- zircon-type BiVO4, +4.5% [001] uniaxial strain: r²SCAN50 theoretical VBM–CBM gap 6.56 eV
- BaLaZn2In2 (P-3m1): BLYP theoretical VBM–CBM gap 0.00 eV
- CsIn4Br5 (I4/m, No. 87): HSE06 theoretical VBM–CBM gap 2.69 eV
- orthorhombic PtSi (Pnma, No. 62), +3% equibiaxial strain in (100), other strain components zero: HSE06 theoretical VBM–CBM gap 0.00 eV [measured: unstrained PtSi (B31, Pnma): band gap 0 eV (a metal, no gap)]
- SrCaAuP (F-43m, No. 216): PBE0 theoretical VBM–CBM gap 1.34 eV
- AlN (R3m, No. 160), -0.8% [0001] uniaxial strain: PBEsol+D3(BJ) theoretical VBM–CBM gap 3.65 eV [measured: unstrained AlN (2H, P63mc): band gap 6.2 eV (direct)]
- AgGaTe2 (I-42d, No. 122): LDA theoretical VBM–CBM gap 0.28 eV [measured: band gap 1.32 eV (chalcopyrite, 298 K, direct)]
- InGa2Te2 (Cm, No. 8): LDA theoretical VBM–CBM gap 0.00 eV
- Zn3Al (C2/m, No. 12), +1% equibiaxial strain in (010): HISS theoretical VBM–CBM gap 0.00 eV
- YAgAs (P-6m2, No. 187), lattice fixed to that of YPdAs: HSE06 theoretical VBM–CBM gap 0.00 eV
- Ag2GeS3 (Cc, No. 9), +1% equibiaxial strain in (010): HSE06 theoretical VBM–CBM gap 1.53 eV [measured: unstrained Ag2GeS3 (Cmc21): band gap 1.98 eV (optical absorption edge)]
- ordered Ca5Mg0.5Cd0.5 (I4/mmm, No. 139): HSE06 theoretical VBM–CBM gap 0.00 eV
- ordered Ge0.75Si0.25 (P3m1, No. 156), -1% equibiaxial strain in (0001): evGW0@r²SCAN theoretical VBM–CBM gap 0.79 eV
- InSe3 (P1): rVV10 theoretical VBM–CBM gap 0.32 eV
- ordered Ge0.375Si0.625 (R3m, No. 160), +1.6% [0001] uniaxial strain: HSE12s theoretical VBM–CBM gap 0.89 eV
- Hg4SSeTe2 (P-42m, No. 111): HSE06 theoretical VBM–CBM gap 0.00 eV
- ZnCd2C3N6 (C2/m), at 16 GPa: HISS+SOC theoretical VBM–CBM gap 4.08 eV
- TiSe3 (P21/m, No. 11): HSE06+D3(BJ) theoretical VBM–CBM gap 0.54 eV
- ScSeCl (Pmmn, No. 59): TASK theoretical VBM–CBM gap 2.36 eV
- AlInGa4PAs5 (Pmm2, No. 25): DD-RSH-CAM theoretical VBM–CBM gap 1.58 eV
- Pd7Li (Fm-3m, No. 225), lattice fixed to that of Pd7Ni: optB86b-vdW+SOC theoretical VBM–CBM gap 0.00 eV
- α-ZnP2 (P43212), -1.5% uniaxial strain along [001]: HSE06 theoretical VBM–CBM gap 2.13 eV [measured: unstrained ZnP2 (P41212): band gap 2.14 eV (300 K, indirect absorption edge)]
- AuAg2 (Immm, No. 71): PBEsol theoretical VBM–CBM gap 0.00 eV
- 4H-SiC (P63mc, No. 186), -1.5% equibiaxial strain in (10-10): OFR2 theoretical VBM–CBM gap 2.18 eV [measured: unstrained SiC (4H, P63mc): band gap 3.23 eV (300 K)]